DFT (PBEsol) run on trigonal AlBP2 in P3m1 (remark: doubtful) finished: static k value = 11.0
rev-vdW-DF2 run on hexagonal C2SiTi in P-6m2 finished: formation energy from the elements = 0.21 eV/atom
DFT (PBE) run on cubic CaF2 (calcium fluoride) in Fm-3m, biaxially strained by -1% in the (001) plane (remark: without LO-TO splitting) finished: highest-frequency Γ mode without LO–TO splitting = 318 cm-1 [observed: unstrained CaF2 (fluorite, Fm-3m): highest zone-centre phonon = 323 cm⁻¹ (single crystal, 300 K, Raman spectroscopy)]
DFT (PBE) run on monoclinic Al5InP6 in Cm (remark: doubtful) finished: electron effective mass m* = 0.34 mₑ
DFT (PBE) run on monoclinic Ge2N4Si in Cc, biaxially strained by -4.5% in the (010) plane finished: calculated band-gap energy = 2.68 eV
DFT-LDA run on orthorhombic F4GeMg in Pmn21 (remark: doubtful: it includes the strain energy of another functional's geometry) finished: formation energy from the elements = -2.85 eV/atom
PET-OMAD-S (machine-learned potential) run on TlYTe2 in I4/mcm finished: lowest zone-center optical phonon frequency (negative if imaginary) = 29.65 cm-1
MS2 run on cubic Ga2LiRu in Fm-3m finished: formation energy from the elements = -0.37 eV/atom
DFT (r2SCAN) run on 1T-GeS2 in P-3m1 (remark: doubtful: it includes the strain energy of another functional's geometry) finished: formation energy from the elements = -0.29 eV/atom [observed: GeS2 (P21/c): formation enthalpy = -125 kJ/mol, or -0.431 eV per atom (at 298 K, by fluorine bomb calorimetry)]
DFT (PBE) run on EuTiO3 in Pm-3m (remark: doubtful) finished: mean density of states in a window of roughly ±0.2 eV centred on EF = 0.777 states/eV per atom, degree of spin polarisation around EF = 73.69 %
SevenNet-0 (machine-learned potential) run on Li4CTe6O in P-62m finished: atomic volume = 23.9 Å³ per atom
MACE-MPA-0 (machine-learned potential) run on VSeTe, sheet (remark: without LO-TO splitting) finished: highest-frequency Γ mode without LO–TO splitting = 276 cm-1
PET-OMAD-S (machine-learned potential) run on rhombohedral Ag2AuLu4Pt in R-3m finished: atomic volume = 20.9 Å³ per atom
DFT (PBE) run on BaSrNb2O6 in P4/mmm finished: mass density = 6.126 g/cm³, mean nearest-neighbor separation = 2.206 Å, length of lattice vector a = 4.096 Å, lattice constant c = 8.189 Å, average Nb-site bond length (6 nearest neighbors) = 2.048 Å
DFT (PBE) run on hexagonal ReTe4W in P-6m2 finished: mean density of states in a window of roughly ±0.2 eV centred on EF = 0.584 states/eV per atom
MACE-MPA-0+D3(BJ) (machine-learned potential) run on sulvanite-type Cu3VTe4 in P-43m (remark: without LO-TO splitting) finished: highest-frequency Γ mode without LO–TO splitting = 263 cm-1
DFT-LDA run on cubic perovskite lead hafnate finished: electron effective mass m* = 0.26 mₑ
DFT (r2SCAN) run on tetragonal AuInO2 in P4mm finished: mean density of states in a window of roughly ±0.2 eV centred on EF = 0.542 states/eV per atom, Fermi-surface average of vF = 2.237 10⁵ m/s
DFT-LDA run on orthorhombic B2CoFe3 in Fmm2 finished: mean density of states in a window of roughly ±0.2 eV centred on EF = 0.755 states/eV per atom, degree of spin polarisation around EF = -27.26 %, largest atomic spin magnetic moment = 2.116 Bohr magnetons
PET-OMat-S (machine-learned potential) run on rhombohedral Al5As4P in R3m, biaxially strained by -1% in the (0001) plane finished: E_strained − E_unstrained = 2.305 meV/atom, ⟨σ∥⟩ (tension positive) = -1.629 GPa
r²SCAN+D4 run on rhombohedral RbPF6 (rubidium hexafluorophosphate) in R-3 finished: lowest zone-center optical phonon frequency (negative if imaginary) = 69.12 cm-1, ε∞ (isotropic average) = 1.906, static refractive index n(0) averaged over directions = 1.380, refractive index difference ne − no = 0.012
DFT (PBE) run on monoclinic Ag2Ni3Sn2 in C2/m, uniaxial strain ε = -0.75% along [010] finished: mean density of states in a window of roughly ±0.2 eV centred on EF = 0.629 states/eV per atom, E_strained − E_unstrained = 0.174 meV/atom, σ (uniaxial, tension positive) = -0.494 GPa
revPBE run on orthorhombic GeSn in Imm2, uniaxial strain ε = +3.6% along [010] finished: atomic volume = 32.0 Å³ per atom
DFT (r2SCAN) run on monoclinic GeMnS2 in C2/m, -1.5% biaxial strain in (001), no Poisson relaxation finished: magnetic moment per atom = 0.00 μB/atom